Simulation summary

Calculations on TaMoRu₃Co₃ (#99) with MACE-MPA-0 (machine-learned potential) yield a volume of 13 Å³/atom.
Calculations on TaAl5 (P6322) with EAM (force field) yield a volume of 17 Å³/atom.
With GGA-PBE, we obtain for tetragonal LuTaO$_4$ (P$\bar{4}$m2) (under 6 GPa pressure) a volume of 11 Å³/atom. In experiments on LuTaO4 (P2/c) at ambient pressure, the volume is 11.92 Å³/atom (diffraction).
With PET-OMat-S (machine-learned potential), we obtain for trigonal ZnS (P3m1) (+2.4% (0001) biaxial strain) a volume of 21 Å³/atom. Experimentally, unstrained ZnS (P63mc) has a volume of 19.81 Å³/atom (diffraction).
With rigid-ion Morse (force field), we obtain for MnTiO3 (R3c) (at 2 GPa) a volume of 11 Å³/atom. As measured, MnTiO3 (R-3) at ambient pressure has a volume of 10.89 Å³/atom (diffraction).
With WC, we obtain for monoclinic SiC (Pm) a volume of 10 Å³/atom. Measurements on SiC (27-layer polytype, R3m) find a volume of 10.34 Å³/atom (diffraction).
With PET-OMat-S+D3(BJ) (machine-learned potential), we obtain for monoclinic HfSnS$_2$Se$_2$ (P2/m) (+3% (100) biaxial strain) a volume of 24 Å³/atom.
With GGA-PBEsol, we obtain for orthorhombic RbPbI$_3$ (Cmcm) a volume of 42 Å³/atom.